DFT results

When In2GaAlSb4 in P3m1 is calculated with PET-OMAD-S (machine-learned potential) (remark: without LO-TO splitting), the highest Γ-point phonon frequency is 302 cm⁻¹.
When Ni2PtAg3Bi6 in R-3 (+0.5% (0001) biaxial strain) is calculated with r2SCAN (remark: without LO-TO splitting), the highest Γ-point phonon frequency is 162 cm⁻¹.
We ran PBEsol on GaInBi2 in R3m (remark: without LO-TO splitting) and found that its highest Γ-point phonon frequency is 173 cm⁻¹.
When V5Ni in Cmmm (at 6 GPa) is calculated with r2SCAN (remark: without LO-TO splitting), the highest Γ-point phonon frequency is 320 cm⁻¹.
We ran r2SCAN on Cd2SnPbGe2P2As2 in P1 (+1.6% (100) biaxial strain) (remark: without LO-TO splitting) and found that its highest Γ-point phonon frequency is 318 cm⁻¹.
We ran r2SCAN+D3(BJ) on AlBr2I in P-1 (at 2 GPa) (remark: without LO-TO splitting) and found that its highest Γ-point phonon frequency is 456 cm⁻¹.
When CrSi2 in I4/mmm is calculated with r2SCAN (remark: without LO-TO splitting), the highest Γ-point phonon frequency is 505 cm⁻¹. In the lab, CrSi2 (P6422) shows a highest zone-centre phonon of 456 cm⁻¹ (single crystal, 295 K, circularly polarised Raman).
We ran rVV10 on Sn3Ge2S10 in P-3m1 (constrained to the Sn3Ge2Se10 lattice) (remark: without LO-TO splitting) and found that its highest Γ-point phonon frequency is 298 cm⁻¹.
We ran HSE06 on Cd3SnS3Te in R3m (remark: without LO-TO splitting) and found that its highest Γ-point phonon frequency is 263 cm⁻¹.
We ran r2SCAN on CaAl2Te4 in I422 (remark: without LO-TO splitting) and found that its highest Γ-point phonon frequency is 353 cm⁻¹.
When Ga2Al3O8 in C2/m is calculated with MACE-MPA-0 (machine-learned potential) (remark: without LO-TO splitting), the highest Γ-point phonon frequency is 705 cm⁻¹.
We ran r2SCAN on Cu2ZnTiS4 in I-42m (remark: without LO-TO splitting) and found that its highest Γ-point phonon frequency is 411 cm⁻¹.